First-principles data

Within mBEEF, ordered Ga0.5In0.5O (R-3m, no. 166) (remark: doubtful: it includes the strain energy of another functional's geometry) is found to have a formation energy of -1.29 eV per atom.

Within r²SCAN+D3(BJ), SrCaVO3 (P2/c, no. 13) (2/2 SL) (remark: not the ground state) is found to have a maximum atom-resolved spin moment of 2.380 μ_B.

Within HSE12s, a free-standing 2D crystal of Sb2S2Te (bilayer, parallel stacking, S over S) is found to have a calculated band-gap energy of 1.38 eV.

Within DFT-PBEsol, Ag2ScAlO4 (P2/c, no. 13) (2/2 SL) is found to have a calculated band-gap energy of 1.74 eV.

Within DFT-PBEsol, Nb5Ru (C2/m, no. 12) is found to have a near-Fermi-level density of states (DOS, window half-width ≈ 0.4 eV) of 0.721 states/eV per atom.

NbCuNi (Pma2, no. 28) (2/2 SL) was studied in SevenNet-l3i5 (machine-learned potential), where its G_VRH equals 59.13 GPa, its Hill-averaged Young's modulus equals 158.3 GPa, its Poisson's ratio from the Hill-averaged bulk and shear moduli equals 0.339, its polycrystalline longitudinal sound velocity equals 5.246 km/s, its aggregate shear-wave velocity VS equals 2.592 km/s and its Debye temperature (elastic) equals 363.5 K.

Within SCAN0, ordered CaCd0.5Zn0.5SeS (Pm, no. 6) (2/2 SL) is found to have a calculated band-gap energy of 3.49 eV.

In experiments on ZrS2 (phase not stated), the band gap is 1.68 eV (indirect). ZrS2 (R-3m, no. 166) was studied in DFT-HSE06, where its calculated band-gap energy equals 1.63 eV.

Within DFT-PBEsol, MgYCuAsP (P3m1) (1 + 1 superlattice) is found to have a stiffness matrix element C44 of 47.05 GPa, a highest zone-center phonon frequency of the computed cell of 342.6 1/cm, a Poisson's ratio from the Hill-averaged bulk and shear moduli of 0.259, a polycrystalline longitudinal sound velocity of 5.537 km/s, an aggregate shear-wave velocity VS of 3.159 km/s and a Debye temperature (elastic) of 390.4 K.

Within DFT-r2SCAN, ordered Ta0.5Nb0.5Au4Ag (P4/mmm, no. 123) (1/1 SL) is found to have a V/N of 17.5 A^3/atom.

Experiment gives GeSeS (β) a density of 3.6 g/cm³ (after shock compression). Within r²SCAN+D3(BJ), GeSeS (Pmmn, no. 59) (4/4 SL) is found to have a density of 4.273 g/cc, an average nearest-neighbor distance ⟨dNN⟩ of 2.307 angstrom, a unit-cell parameter a of 3.574 angstrom, a b of 3.575 angstrom, a lattice constant c of 22.34 angstrom and a mean interatomic distance between sulfur and its 2 nearest neighbouring atoms of 2.257 angstrom.

Within DFT-HSE06, Ni2B (I4/mcm, no. 140) is found to have a near-Fermi-level density of states (DOS, window half-width ≈ 0.4 eV) of 0.372 states/eV per atom.

Ni2Ga2Al (P-3m1) was studied in vdW-DF2, where its near-Fermi-level density of states (DOS, window half-width ≈ 0.4 eV) equals 0.272 states/eV per atom.

LaNiSnN (P4/nmm, no. 129) was studied in r²SCAN+rVV10, where its calculated band-gap energy equals 0.00 eV.

Within PET-OMat-S (machine-learned potential), LaYN2 (P4/nmm, no. 129) (2/2 SL) is found to have a V/N of 16.9 A^3/atom.

MnNbCo4 (F-43m) (1 + 1 superlattice) was studied in SCAN, where its magnetic moment per atom equals 1.50 μB/atom.

When MgWO4 (P2/c) is measured, the volume is 10.98 Å³/atom (diffraction). Within PET-OMat-S (machine-learned potential), wolframite-type MgWO4 (P2/c) is found to have a V/N of 11.5 A^3/atom.

RhPtAg (P2/c, no. 13) (2/2 SL) was studied in MACE-MPA-0 (machine-learned potential), where its formation energy equals 0.07 eV per atom.

Hf4Ni (I4/mmm) was studied in PBEsol+DMFT, where its largest long-lived d-shell local moment in the paramagnetic state equals 0.106 μ_B, its max. instantaneous d moment equals 1.041 μ_B and its quasiparticle mass enhancement equals 1.064.

ordered Na0.5Li0.5TiS2 (P2/m, no. 10) (1/1 SL) was studied in BLYP, where its near-Fermi-level density of states (DOS, window half-width ≈ 0.4 eV) equals 0.559 states/eV per atom.

ordered Sc0.25Ga0.25In0.25Al0.25N (Pm, no. 6) (1/1 SL) was studied in DFT-HSE06 (remark: doubtful: the cells may differ in a second way, such as a distortion that only some of them made, so their differences needn't come from the stated change), where its E_onset (α = 10 μm⁻¹) equals 4.140 eV.

Within DFT-PBEsol, ordered TiPdSi0.5Ge0.5 (Pmc21, no. 26) (4/4 SL) is found to have a bulk modulus B0 of 175 GPa.

Pb3SnS2Te2 (Cm) was studied in TM (remark: doubtful: it includes the strain energy of another functional's geometry), where its formation energy equals -0.43 eV per atom.

CrTi2HfN4 (Cm, no. 8) was studied in DFT-PBEsol, where its mean interatomic distance between nitrogen and its 6 nearest neighbouring atoms equals 2.130 angstrom.